First-principles data

VWO4 (space group No. 65) was studied in revTPSS (remark: doubtful: it includes the strain energy of another functional's geometry), where its E_form equals -2.07 eV/atom.
magnetite (Fe3O4) (space group No. 227) was studied in DFT-LDA (remark: not the ground state), where its electronic density of states near the Fermi level (within about 0.4 eV) equals 0.784 states/eV per atom, its spin polarisation near the Fermi level equals -42.97 % and its largest local spin magnetic moment μ_spin equals 4.088 μB. Experimentally, it has an ordered moment of 3.82 μB (single crystal, for Fe, 298 K, A (tetrahedral) site, 1.2% Ti, room temperature uncertain).
Within DFT-LDA, Sn4P3 (space group R-3m) is found to have an E_form of -0.02 eV/atom.
PbGeO4 (space group No. 65) was studied in r2SCAN meta-GGA (remark: doubtful: the gap is so narrow that the bands may be crossed or inverted), where its computed smallest direct gap equals 0.368 eV.
Ti2HfCN2 (space group Immm) (-2.4% biaxial strain in the (100) plane) was studied in PET-OMat-S (machine-learned potential), where its E(ε) − E(0) equals 20.14 meV atom⁻¹ and its average in-plane stress (σxx + σyy)/2 (tensile > 0) equals -13.11 GPa.
CrHfEuKO6 (space group No. 216) was studied in DFT (PBEsol), where its largest local spin magnetic moment μ_spin equals 6.468 μB.
Within PBE+D2, hexagonal GeSb4Te7 (space group No. 164) (remark: doubtful: it includes the strain energy of another functional's geometry) is found to have an E_form of -0.12 eV/atom. Experiment gives it a formation enthalpy of -135.32 kJ/mol (layered tetradymite-like, 298 K, silver-saturated, extrapolated from 455-505 K, EMF of galvanic cells).
Within GFN1-xTB (tight binding), rocksalt TiN is found to have an arithmetic mean of the Voigt and Reuss shear moduli of 103.6 GPa, an E_Hill of 271.4 GPa, an elastic stiffness c11 of 377.0 GPa, an elastic stiffness c12 of 167.8 GPa, an elastic stiffness c44 of 102.9 GPa and a polycrystalline Poisson's ratio ν (Hill average) of 0.310. In experiments on it, the shear modulus is 173 GPa (Brillouin scattering), the Young's modulus is 440 GPa, the C11 is 625 GPa (cubic), the C12 is 165 GPa (cubic), the C44 is 163 GPa (cubic) and the Poisson's ratio is 0.222 (ceramic, hot isostatically pressed at 180 MPa, about 99.3% dense, vibrating discs).
Cu3Au-type Pt3Ni (-3.6% equibiaxial strain in (110)) was studied in SCAN, where its electronic density of states near the Fermi level (within about 0.4 eV) equals 0.791 states/eV per atom, its largest local spin magnetic moment μ_spin equals 1.189 μB and its average in-plane stress (σxx + σyy)/2 (tensile > 0) equals -11.34 GPa.
CaCH2O3Cl (space group C2/m) (+2% biaxial strain in the (001) plane, other dimensions held) was studied in HSE06@PBE, where its computed Eg equals 5.32 eV.
2H-WSe2 (-1% equibiaxial strain in (0001)) was studied in SevenNet-l3i5+D3(BJ) (machine-learned potential), where its cell volume per atom equals 19.7 Å3/atom. In experiments on unstrained WSe2 (P63/mmc), the volume is 20.15 Å³/atom (diffraction).
Within DFT (PBE), InLiO2 (space group No. 187) (remark: doubtful) is found to have a static εr of 12.9.
Within PET-OMAD-S (machine-learned potential), ZnMg4O5 (space group No. 87) (+1% equibiaxial strain in (001)) is found to have an E(ε) − E(0) of 1.754 meV atom⁻¹ and an average in-plane stress (σxx + σyy)/2 (tensile > 0) of 2.897 GPa.
Ni3Co3FeMn (space group No. 99) was studied in rSCAN, where its electronic density of states near the Fermi level (within about 0.2 eV) equals 0.689 states/eV per atom, its spin polarisation near the Fermi level equals -54.43 % and its largest local spin magnetic moment μ_spin equals 3.579 μB.
Within DFT (PBEsol), GeZrO4 (space group No. 11) (uniaxially strained by -2% along [010]) is found to have an electron band mass of 1.24 m0.
SnSi7C8 (space group Pm) was studied in GFN1-xTB (tight binding), where its electron band mass equals 0.54 m0.
Within DFT (PBE), a freestanding sheet of PtTe2 is found to have a wavenumber of the lowest-lying optical phonon at the Brillouin zone centre (negative if imaginary) of 125.5 cm⁻¹.
Ga5N2As3 (space group No. 5) (-1% equibiaxial strain in (100)) was studied in PET-OMat-S (machine-learned potential), where its E(ε) − E(0) equals 1.926 meV atom⁻¹ and its average in-plane stress (σxx + σyy)/2 (tensile > 0) equals -1.720 GPa.
InSc2Y2N5 (space group No. 107) (-1% equibiaxial strain in (001)) was studied in DFT (PBEsol), where its E(ε) − E(0) equals 2.838 meV atom⁻¹ and its average in-plane stress (σxx + σyy)/2 (tensile > 0) equals -3.447 GPa.
Pd7Li (space group No. 225) was studied in GFN1-xTB (tight binding), where its bulk modulus equals 126 GPa.
ZnCdTe2 (space group No. 156) (-1% equibiaxial strain in (0001)) was studied in DFT (PBE), where its cell volume per atom equals 32.4 Å3/atom.
NiCoK3O4 (space group No. 63) was studied in r2SCAN meta-GGA, where its total magnetic moment per atom equals 0.22 μB/atom.
Within PET-OMAD-S (machine-learned potential), cubic ZrPbO3 (space group No. 221) is found to have an arithmetic mean of the Voigt and Reuss shear moduli of 76.15 GPa, an E_Hill of 197.1 GPa, an elastic stiffness c11 of 313.4 GPa, an elastic stiffness c12 of 82.37 GPa, an elastic stiffness c44 of 57.27 GPa and a polycrystalline Poisson's ratio ν (Hill average) of 0.294. When it is measured, the C11 is 212 GPa (cubic perovskite, single crystal, paraelectric phase, 151 K above Tc, slightly clamped, Brillouin light scattering) and the C44 is 62.6 GPa (cubic perovskite, single crystal, paraelectric phase, close to the antiferroelectric transition temperature, Brillouin light scattering).
Within rev-vdW-DF2, HfCdRb2Se4 (space group No. 187) (-0.75% equibiaxial strain in (0001)) (remark: doubtful) is found to have an electronic density of states near the Fermi level (within about 0.2 eV) of 0.541 states/eV per atom.
Within r2SCAN meta-GGA, TiHfCSi (space group No. 160) (+4.5% equibiaxial strain in (0001)) is found to have a strain perpendicular to the (0001) plane of -4.211 %.
AlGaB2N4 (space group No. 38) (uniaxially strained by -1% along [100]) was studied in DFT (PBEsol), where its hole effective mass mh* harmonically averaged over directions equals 0.628 m0, its E(ε) − E(0) equals 1.386 meV atom⁻¹ and its uniaxial stress (tension positive) equals -5.132 GPa.
Within r2SCAN meta-GGA, NbTa2P3 (space group No. 189) is found to have an electronic density of states near the Fermi level (within about 0.2 eV) of 0.337 states/eV per atom.
Within DFT (PBEsol), NbAlSr2O6 (space group No. 123) (with the lattice vectors of Sr2ScNbO6) (remark: doubtful) is found to have an electron band mass of 0.42 m0.
TiSiN2O (space group No. 9) was studied in DFT-LDA (remark: doubtful), where its electron band mass equals 3.73 m0.
Within r2SCAN meta-GGA, TlCrSiO4 (space group P213) is found to have a largest local spin magnetic moment μ_spin of 2.750 μB.
Zr2Sn2SSe7 (space group Cm) (-4.5% biaxial strain in the (100) plane) was studied in DFT-LDA, where its electronic density of states near the Fermi level (within about 0.4 eV) equals 0.228 states/eV per atom.
Within DFT (PBE), Mo2VC3 (space group No. 187) (with the lattice vectors of TaMo2C3) is found to have an electronic density of states near the Fermi level (within about 0.4 eV) of 0.466 states/eV per atom, a spin polarisation near the Fermi level of -9.59 % and a largest local spin magnetic moment μ_spin of 0.504 μB.